DFT results

RPBE gives C15 NbCo$_2$ (Fd$\bar{3}$m) a density of states within about 0.2 eV of the Fermi level of 1.648 states/eV per atom. PBE predicts that RuCo$_2$NiSi$_4$ (R$\bar{3}$m) (uniaxial strain ε = -2.4% along [11$\bar{2}$0]) has a density of states within about 0.2 eV of the Fermi level of 0.390 states/eV per atom, an energy relative to the unstrained cell of 3.402 meV/atom and a uniaxial stress, positive in tension of -3.921 GPa. PBEsol gives Li$_2$MgBi (P4/mmm) a density of states within about 0.2 eV of the Fermi level of 0.252 states/eV per atom and a mean Fermi velocity of 8.272 10⁵ m/s. LDA gives AuSn$_2$ (Fm$\bar{3}$m) a density of states within about 0.2 eV of the Fermi level of 0.538 states/eV per atom and a mean Fermi velocity of 9.525 10⁵ m/s. WC gives TiHf$_2$NbSi$_4$ (Pmmm) a density of states within about 0.2 eV of the Fermi level of 0.519 states/eV per atom. r2SCAN+rVV10 predicts that InGaNAs (R3m) has a density of states within about 0.2 eV of the Fermi level of 0.308 states/eV per atom. As measured, unstrained MnSi (B20, P213) has an ordered moment of 0.4 μB (for Mn, approximate, low-temperature helical phase). PBEsol predicts that B20 MnSi (ε = +3% along [110], all other strain components zero) has a density of states within about 0.2 eV of the Fermi level of 0.688 states/eV per atom, a spin polarisation near the Fermi level of -46.84 % and a largest spin moment on one atom of 1.078 μB. LDA gives BaWO$_3$ (Pm$\bar{3}$m) a density of states within about 0.2 eV of the Fermi level of 0.343 states/eV per atom. PBE gives Ti$_4$NbN$_5$ (I4/m) a density of states within about 0.2 eV of the Fermi level of 0.396 states/eV per atom. WC gives fluorite-type LuH2 (Fm-3m) (+1% biaxial strain in the (111) plane) a density of states within about 0.2 eV of the Fermi level of 0.195 states/eV per atom and a mean Fermi velocity of 7.116 10⁵ m/s. rSCAN predicts that Sc$_2$ZrAs$_2$S$_2$ (Pmmm) has a density of states within about 0.2 eV of the Fermi level of 0.369 states/eV per atom. r2SCAN predicts that IrAgCd$_4$Al$_2$ (R3m) has a density of states within about 0.2 eV of the Fermi level of 0.353 states/eV per atom. PBE predicts that Hf$_2$V (P$\bar{3}$m1) ((0001) plane strained biaxially by +2%) has a density of states within about 0.2 eV of the Fermi level of 1.046 states/eV per atom, an energy relative to the unstrained cell of 8.736 meV/atom and a mean in-plane stress, positive in tension of 3.574 GPa. SCAN predicts that ordered PtPdGe$_{0.5}$Sn$_{0.5}$ (Pmmm) has a density of states within about 0.2 eV of the Fermi level of 0.267 states/eV per atom. PBE predicts that KSrFe4As4 (C2/m) (+1% uniaxial strain along [001]) has a density of states within about 0.2 eV of the Fermi level of 0.872 states/eV per atom. SCAN predicts that Hf4Sn2CN (P-3m1) (on the lattice of Ti4Sn2CN) has a density of states within about 0.2 eV of the Fermi level of 0.270 states/eV per atom. rSCAN gives Cu (Fm$\bar{3}$m) (under an applied pressure of 2.5 GPa) a density of states within about 0.2 eV of the Fermi level of 0.280 states/eV per atom and a mean Fermi velocity of 11.60 10⁵ m/s. revPBE gives Ta$_3$CN$_2$ (Amm2) ((010)-plane biaxial strain: +1.5%, cell clamped out of plane) (remark: doubtful: the average over energy may be far from the value at the Fermi level itself, and can even change the other way) a density of states within about 0.2 eV of the Fermi level of 0.221 states/eV per atom. PBEsol gives ScVAlAs (Pm) a density of states within about 0.2 eV of the Fermi level of 0.485 states/eV per atom. PBEsol gives Ba2ZrNbO6 (P4/mmm) a density of states within about 0.2 eV of the Fermi level of 0.215 states/eV per atom. LDA gives PbMgS$_2$ (P$\bar{6}$m2) a density of states within about 0.2 eV of the Fermi level of 0.176 states/eV per atom. LDA predicts that ZnCNi$_3$ (Pm$\bar{3}$m) ((001) plane strained biaxially by +2%) has a density of states within about 0.2 eV of the Fermi level of 0.804 states/eV per atom, an energy relative to the unstrained cell of 11.44 meV/atom and a mean in-plane stress, positive in tension of 8.734 GPa. LDA predicts that Zr$_2$TiSe$_6$ (P$\bar{3}$m1) has a density of states within about 0.2 eV of the Fermi level of 0.478 states/eV per atom. LDA gives Pt3Se4Te2 (P-3m1) (remark: doubtful: the k-mesh, or the interpolation on it, may be too coarse) a density of states within about 0.2 eV of the Fermi level of 0.317 states/eV per atom. When Fe (Im-3m) is measured, the shear modulus is 78 GPa (polycrystal, 300 K) and the Young's modulus is 206 GPa (293 K). PBE predicts that Fe (Fm-3m) (remark: doubtful) has a density of states within about 0.2 eV of the Fermi level of 1.727 states/eV per atom, a mean Fermi velocity of 3.557 10⁵ m/s, a shear modulus (Hill average) of 172.2 GPa, a Young's modulus (Hill average) of 430.4 GPa, an elastic constant C11 of 426.3 GPa and an elastic constant C12 of 217.3 GPa. AM05 gives rock salt HfN (Fm$\bar{3}$m) a density of states within about 0.2 eV of the Fermi level of 0.297 states/eV per atom. WC gives HfVMn (Imma) (uniaxial strain ε = -1% along [001]) a density of states within about 0.2 eV of the Fermi level of 0.679 states/eV per atom, an energy relative to the unstrained cell of 0.780 meV/atom and a uniaxial stress, positive in tension of -1.462 GPa. LAK gives beta1-NiZn (P4/mmm) a density of states within about 0.2 eV of the Fermi level of 0.300 states/eV per atom. PBEsol gives Mn2NiLiSb2 (R3m) a density of states within about 0.2 eV of the Fermi level of 0.458 states/eV per atom, a spin polarisation near the Fermi level of -8.91 % and a largest spin moment on one atom of 3.769 μB. PBE+D3(BJ) predicts that Ta$_2$WS$_6$ (Cm) ((001) plane strained biaxially by +1.5%) has a density of states within about 0.2 eV of the Fermi level of 0.541 states/eV per atom, an energy relative to the unstrained cell of 6.440 meV/atom and a mean in-plane stress, positive in tension of 3.902 GPa. When unstrained CrAu4 (Au4X structure, I4/m) is measured, the ordered moment is 3.2 μB (for Cr, literature magnetic measurement). PBEsol gives CrAu$_4$ (I4/m) (uniaxial strain ε = -0.5% along [100]) a density of states within about 0.2 eV of the Fermi level of 0.514 states/eV per atom, a spin polarisation near the Fermi level of 30.59 % and a largest spin moment on one atom of 3.574 μB. PW91 gives C15 LuNi$_2$ (uniaxial strain ε = -1.6% along [001]) a density of states within about 0.2 eV of the Fermi level of 0.667 states/eV per atom.